Computed values

compound, symmetry, system, theory, remark, result, expt.
Bi, P6_3/mmc, -, SCAN+rVV10, -, volume per atom 30 Å³/atom, "Bi (R-3m): volume 34.99 Å³/atom (4 K, diffraction)"
Hf6NO, R-3, P = 3 GPa, SevenNet-0 (machine-learned potential), -, volume per atom 17 Å³/atom, -
Mg6GeO8, Fm-3m, "biaxial ε_∥ = -1.6%, (001) plane", HSE06, -, volumetric mass density 3.995 g/cm^3; mean nearest-neighbor separation 1.985 Å; shortest Mg–neighbor distance in the first coordination shell 2.061 Å; largest Mg–ligand distance in the first coordination shell 2.125 Å; perpendicular strain ε_⊥ along the (001) normal 1.135 %, -
RbYO2, R-3m, +2.25% shear strain between [11-20] and [1-100], PBEsol, doubtful, harmonic average of the effective mass of holes over crystal directions 1.051 mₑ, -
OsO3 (osmium oxide), P6/mmm, -, TM, -, average DOS within approximately ±0.2 eV of the Fermi level 0.480 states/eV per atom; mean carrier speed at the Fermi energy 6.091 10⁵ m/s, -
Mn-Fe-Al compound MnFe4Al3, P4/mmm, +2% uniaxial strain parallel to [001], LDA, doubtful, strain-induced change in total energy 3.149 meV/atom; uniaxial tensile stress (negative in compression) 4.320 GPa, -
C6H6F8O6, C2/c, -, LDA, -, volume per atom 9 Å³/atom, "volume 11.06 Å³/atom (293 K, diffraction)"
Mn-Fe-Pt-Ni compound Mn2Fe4PtNi5, Pmm2, -, PBEsol, -, magnetization M 1.5 μB/atom, -
Sr2CuWO6 (strontium copper tungsten oxide), C2/m, -, r2SCAN, -, magnetization M 0.1 μB/atom, -
CrB-type TaB, -, -, r2SCAN, -, average DOS within approximately ±0.2 eV of the Fermi level 0.202 states/eV per atom; mean carrier speed at the Fermi energy 6.761 10⁵ m/s, -
Fe-Rh-Ni compound FeRhNi4, Amm2, "biaxial ε_∥ = -1%, (001) plane", PBEsol, -, magnetization M 1.0 μB/atom, -
Mn-Co-Pt compound Mn3Co4Pt, P-4m2, -, r2SCAN, doubtful, ΔH_f -0.1 eV per atom, -